Calculated properties

crystal; space group; case; theory; result; observed
Y3Ni2Si3; Cmcm; -; DFT (PBE); largest spin moment on one atom 0.000 μB; -
cubic CsH6MnNa; #216; -; DFT (PBE); largest spin moment on one atom 2.995 μB; -
O3-type CrNaS2; #166; -; HSE06 hybrid DFT; largest spin moment on one atom 2.836 μB; ordered moment 3 μB (O3-type layered, rhombohedral, for Cr, quoted experimental value)
KMnV2O7; P2/c; -; PBE+U; largest spin moment on one atom 3.870 μB; -
cubic Ni3Sb4Y3; #220; -; DFT (PBE); largest spin moment on one atom 0.000 μB; -
triclinic Cs3F6Ni; #2; -; r2SCAN meta-GGA; largest spin moment on one atom 2.210 μB; -
cubic CaH6LiTi; #216; -; WC; largest spin moment on one atom 0.493 μB; -
orthorhombic F2MnO2V; #40; -; r2SCAN meta-GGA; largest spin moment on one atom 4.450 μB; -
triclinic Li2NiO8W2; #2; -; SCAN; largest spin moment on one atom 1.671 μB; ordered moment 1.8 μB (for Ni, at 1.5 K, by neutron diffraction, on a powder)
rutile-type F2Fe; -; under biaxial strain of -1% in the (001) plane; r2SCAN meta-GGA; "largest spin moment on one atom 3.682 μB; energy relative to the unstrained cell 1.271 meV/atom; mean in-plane stress, positive in tension -1.365 GPa"; unstrained F2Fe (rutile, P42/mnm): ordered moment 3.93 μB (single crystal, for Fe, high-energy nonresonant magnetic x-ray diffraction)
Bi2MnSe4; -; freestanding sheet; r2SCAN meta-GGA; largest spin moment on one atom 4.332 μB; -
hexagonal Mn2O9RuSr3; #194; -; r2SCAN meta-GGA; largest spin moment on one atom 3.140 μB; -